Computed values

- cubic thallium rhodium oxide (TlRh2O4) (Fd-3m): r²SCAN volume per atom 13.1 Å3/atom
- orthorhombic TiOI2 (Cmc2_1): r²SCAN volume per atom 45.4 Å3/atom
- hexagonal vanadium rhenium silicide (VReSi4) (P6_422): r²SCAN volume per atom 12.6 Å3/atom
- LiCo2Al (I4/mmm): r²SCAN volume per atom 11.7 Å3/atom
- CdCl2 (R-3m): r2SCAN0 volume per atom 26.2 Å3/atom [measured: volume 24.94 Å³/atom (diffraction)]
- monoclinic vanadium sulfide (V4S7) (C2/m): r2SCAN+rVV10 volume per atom 17.8 Å3/atom
- tetragonal SrCa3N2F2 (P-4m2): HSE06 volume per atom 16.6 Å3/atom
- monoclinic Li17MnTiTa17O36 (Cm): HSEsol volume per atom 9.3 Å3/atom
- trigonal Ga8RhO12F3 (P-3): r2SCAN+rVV10 volume per atom 10.2 Å3/atom
- NaCa7Cu6O12Cl4 (Amm2): r2SCAN+rVV10 volume per atom 13.3 Å3/atom
- tetragonal ThSiS4 (I4_1/a): PBEsol volume per atom 21.2 Å3/atom
- double perovskite Ba2InNbO6: HSE06 volume per atom 14.2 Å3/atom